Computed values

α-VSr<sub>2</sub>O<sub>4</sub>, +0.8% biaxial strain in the (100) plane by r²SCAN+D3(BJ)-ATM -> volume 13.1 Å³ per atom; vs observed: unstrained VSr2O4 (I4/mmm): volume 13.22 Å³/atom (diffraction)
tetragonal AgPtSrGe<sub>2</sub> (I-4m2) by HSE -> calculated band gap 0.00 eV
monoclinic Al<sub>3</sub>SbS<sub>4</sub>Se<sub>2</sub> (Cm) by HSE -> formation energy -0.86 eV per atom
hexagonal nickel dioxide (P6<sub>3</sub>mc) by PET-OMat-S+D3(BJ) (machine-learned potential) -> volume 10.0 Å³ per atom
NaInI4 (I-4) by HSE -> volume 53.2 Å³ per atom; vs observed: NaInI4 (P21/c): volume 42.34 Å³/atom (diffraction)
trigonal WPbCaO<sub>6</sub> (P312) by AM05 -> hole mass (harmonic mean over directions) 3.953 m_e
orthorhombic CuV<sub>3</sub> (Cmmm) by GGA-PBEsol (remark: without LO-TO splitting) -> highest zone-center phonon 284 cm⁻¹
monoclinic Ni<sub>2</sub>CoSi<sub>3</sub>P<sub>6</sub> (C2) by vdW-DF2 -> volume 18.1 Å³ per atom
Pb4Cd2Se5Te (P-3m1), +1.5% biaxial strain in the (0001) plane, other dimensions held by r²SCAN+SOC -> energy relative to the unstrained cell 4.597 meV/atom, mean in-plane stress, positive in tension 1.698 GPa
NbMo2 (Fmmm) by r²SCAN -> lattice constant a 3.193 Å, lattice constant b 4.550 Å, lattice constant c 13.50 Å, density 9.646 g/cm³, mean distance to the nearest neighbour 2.721 Å
tetragonal SnInCu (P4<sub>2</sub>/mmc) by HSE -> volume 21.8 Å³ per atom
Cs4AuBr2Cl (P2/m) by PET-MAD-S 1.6 (machine-learned potential) -> bulk modulus 12 GPa
trigonal TlPbRbBr<sub>6</sub> (P312), +1.5% biaxial strain in the (11-20) plane, other dimensions held by evGW0@r²SCAN -> calculated band gap 3.68 eV
orthorhombic Ga<sub>2</sub>CaSe<sub>2</sub>Te<sub>2</sub> (Cccm) by PET-OMAD-S (machine-learned potential) -> bulk modulus 32 GPa
K2CdZrO4 (I-4) by HSE (remark: doubtful: it relaxed to a cell whose proportions differ from the given one's by over 8%) -> calculated band gap 4.20 eV
cubic HgLiRbTe (F-43m) by r²SCAN -> electron effective mass 0.36 electron masses
tetragonal CdSb<sub>2</sub> (I4<sub>1</sub>22), -0.75% biaxial strain in the (110) plane by HSE -> calculated smallest direct gap 0.681 eV
fcc palladium, +3.6% uniaxial strain along [110] by r²SCAN -> density of states within about 0.2 eV of the Fermi level 2.062 states/eV per atom, mean Fermi velocity 3.031 10⁵ m/s, Drude plasma energy (mean over directions) 7.414 eV, resistivity times mean free path, ρλ (mean over directions) 4.331 10⁻¹⁶ Ω m², energy relative to the unstrained cell 5.408 meV/atom, uniaxial stress, positive in tension 2.678 GPa; vs observed: unstrained Pd (Fm-3m): plasma energy 5.5 eV
trigonal ordered K<sub>0.25</sub>Rb<sub>0.75</sub>TlS (P3m1) by GGA-PBEsol -> elastic constant C33 26.73 GPa, elastic constant C44 9.73 GPa, highest zone-centre vibration of the computed cell 217.3 cm⁻¹, energy of mixing from RbTlS and KTlS in the P3m1 structure 0.431 meV/atom, Poisson's ratio (Hill average) 0.296, longitudinal speed of sound in a polycrystal 2.319 km/s
trigonal Nb<sub>2</sub>SrBa<sub>3</sub>O<sub>9</sub> (P-3m1), -1.2% biaxial strain in the (0001) plane by r²SCAN (remark: without LO-TO splitting) -> highest zone-center phonon 836 cm⁻¹
TiSn3O8 (C222) by PET-OMAD-S (machine-learned potential) -> volume 13.2 Å³ per atom
cubic MgCoSb (F-43m) by r²SCAN -> density 6.293 g/cm³, mean distance to the nearest neighbour 2.600 Å, lattice constant a 6.004 Å, mean distance from the Mg site to its 4 nearest neighbours 2.600 Å
tetragonal Zn<sub>3</sub>CaSr<sub>2</sub> (P4/mmm) by HSE12 -> calculated band gap 0.00 eV
orthorhombic copper germanium selenide, +0.5% biaxial strain in the (010) plane by r²SCAN -> lowest optical phonon at the zone centre (negative if imaginary) 53.83 cm⁻¹